wurtzite zinc monoxide, uniaxial [112̄0] strain of -0.5% by GGA-PBE => strain energy E_s 0.118 meV per atom, tension-positive uniaxial stress -0.579 GPa
GaBS₂ (P6̄m2, no. 187), biaxially strained by -1.2% in the (0001) plane by rev-vdW-DF2 => atomic volume 17 Å³ per atom
CsScNb₂O₇ (P4/mmm, no. 123) by MACE-MPA-0 (machine-learned potential) => atomic volume 16 Å³ per atom
Pb₂LaTaO₆ (R3̄, no. 148) by PW91 => atomic volume 16 Å³ per atom
cubic CoPb₂TeO₆, biaxially strained by +1% in the (001) plane by GGA-PBE (remark: not the ground state) => theoretical density 8.749 g cm⁻³, average nearest-neighbour interatomic distance 2.143 angstrom, minimum first-shell distance around Pb 2.849 angstrom, longest Pb–neighbour distance in the first coordination sphere 2.885 angstrom, out-of-plane strain ε_⊥ for the (001) orientation -1.593 % [lab value: unstrained CoPb2TeO6 (cubic, Fm-3m): density 8.994 g/cm³ (single crystal, X-ray density from cell)]
Na2KAlF6 (Fm-3m) by GGA-PBE => atomic volume 16 Å³ per atom
YNbSe₄ (P6̄m2, no. 187), constrained to the BiNbSe₄ lattice by PBE+D3(BJ) => average nearest-neighbour interatomic distance 2.725 angstrom, mean Y-site bond distance (CN = 6) 2.819 angstrom
Mn₂Fe₂PdNi₃ (Pmmm, no. 47), uniaxial [010] strain of +0.75% by GGA-PBE => atomic volume 13 Å³ per atom
1T-titanium(IV) selenide by LDA (remark: doubtful: the average over energy may be far from the value at the Fermi level itself, and can even change the other way) => DOS near E_F (about ±0.2 eV) 0.340 states/eV per atom
ZnIn₂GeO₆ (I4/m, no. 87) by GGA-PBEsol => atomic volume 11 Å³ per atom
Ge2SbGaTe5 (P3m1) by rev-vdW-DF2 => atomic volume 28 Å³ per atom
MgHfTiO₅ (Amm2, no. 38) by SevenNet-0 (machine-learned potential) => G_VRH 59.35 GPa, Young's modulus (Voigt–Reuss–Hill average) 157.1 GPa, ν_VRH 0.324, speed of sound (longitudinal, polycrystalline) 6.469 km s⁻¹, S-wave velocity of the polycrystalline material 3.303 km s⁻¹, Debye temperature derived from elastic moduli 473.3 K
AlSbO4 (P3121), -1.5% biaxial strain in the (0001) plane by PBE+D3 => calculated minimum direct energy gap 2.342 eV
ordered NiSi₀.₁₂₅Ge₀.₈₇₅ (Pm, no. 6), biaxially strained by +2.4% in the (001) plane by GGA-PBEsol => atomic volume 13 Å³ per atom
La₃LuO₆ (Cm, no. 8) by r²SCAN (remark: doubtful) => direction-averaged hole mass m_h (harmonic mean) 2.752 m_0
AgHgAsS3 (Cc), +1% biaxial strain in the (001) plane, other dimensions held by PET-OMat-S (machine-learned potential) => strain energy E_s 1.128 meV per atom, mean biaxial stress (tension positive) 0.750 GPa
zincblende gallium monophosphide (F4̄3m, no. 216), biaxially strained by +2% in the (110) plane by PW91 => lowest optical-branch frequency at the BZ center (negative for an imaginary mode) 333.1 cm^-1
delta-molybdenum mononitride (P6₃mc, no. 186), biaxially strained by -0.8% in the (0001) plane by LDA => DOS near E_F (about ±0.4 eV) 0.389 states/eV per atom
TiFeO₃ (R3c, no. 161), constrained to the ScFeO₃ lattice by GGA-PBEsol (remark: doubtful) => spin polarisation of the electronic states near the Fermi level -99.96 %, highest spin moment of any atom 3.578 μ_B [lab value: unstrained TiFeO3 (ilmenite, R-3): ordered moment 4 μB (for Fe)]
cubic lanthanum aluminium oxide (Pm3̄m, no. 221) by PBEsol+D4 => atomic volume 11 Å³ per atom [lab value: volume 11.08 Å³/atom (diffraction)]
MnZnSi2O6 (C2/c) by PBE+U => a 10.02 angstrom, b 9.542 angstrom, c 5.430 angstrom, conventional-cell β 111.5 degrees
Ga4TeSeS2 (P3m1), -0.8% biaxial strain in the (0001) plane by LDA => calculated energy gap 0.2 eV
MoVS4 (P-6m2), -0.5% biaxial strain in the (0001) plane by LDA (remark: doubtful) => atomic volume 16 Å³ per atom
FeB-type TiSi (Pnma), +1.2% shear strain between [100] and [010] by MACE-MPA-0 (machine-learned potential) => strain energy E_s 0.902 meV per atom, shearing stress 1.638 GPa
cubic strontium titanium trioxide (Pm3̄m, no. 221), uniaxial [111] strain of -3% by WC => calculated energy gap 1.6 eV [lab value: unstrained SrTiO3 (Pm-3m): band gap 3.2 eV (powder, photoelectrochemical photocurrent spectrum)]
Hf₂Au₃Ga₃ (Amm2, no. 38) by r²SCAN => DOS near E_F (about ±0.2 eV) 0.461 states/eV per atom
Fe2PtNi (P2/m) by GGA-PBE => ΔH_f -0.1 eV atom⁻¹
Pb₂FeNbO₆ (P4/mmm, no. 123), (100) biaxial strain, ε_∥ = +1.5%, ε_⊥ = 0 by GGA-PBEsol => average nearest-neighbour interatomic distance 2.116 angstrom, minimum first-shell distance around O 1.977 angstrom, longest O–neighbour distance in the first coordination sphere 2.034 angstrom
ordered PbZr₀.₅Ti₀.₅O₃ (Pmm2, no. 25), biaxially strained by -1% in the (001) plane by MACE-MPA-0 (machine-learned potential) (remark: doubtful: it relaxed to a cell whose proportions differ from the given one's by over 8%) => lowest optical-branch frequency at the BZ center (negative for an imaginary mode) 38.45 cm^-1
RuCo2Si6 (P-3m1), +2% biaxial strain in the (11-20) plane by optB88-vdW => calculated energy gap 0.0 eV
Ta3W2C5 (C2/m), -3% biaxial strain in the (001) plane by PET-OMat-S (machine-learned potential) => atomic volume 11 Å³ per atom
MoReS₃Te (P3m1, no. 156) by PBE+D3(BJ) => atomic volume 18 Å³ per atom